[GW (G0W0@PBE)] ordered Mg0.25Zn0.75S0.5Se0.5 (space group #156): calculated band gap Eg = 2.9 eV
[r2SCAN] ordered In0.5Ga1.5NAs (space group #6): DOS within ~0.2 eV of EF = 0.094 states/eV per atom
[PBE] rock-salt TiN (space group Fm-3m): atomic volume = 10 Å3/atom [observed: volume 9.51 Å³/atom (diffraction)]
[EAM (force field)] Ti-Ta compound TiTa (space group #65): lowest optical-branch frequency at the BZ center (negative for an imaginary mode) = 73.66 cm⁻¹